First-principles data

Measurements on SrCeO3 (Pnma) find a formation enthalpy of -1687 kJ/mol (298.15 K, solution calorimetry in HCl + KI). GGA-PBEsol gives orthorhombic SrCeO3 a ΔEf of -3.22 eV atom⁻¹.
r²SCAN+rVV10 predicts that Sc2CoCuSn2 (P3m1) has a ΔEf of -0.52 eV atom⁻¹.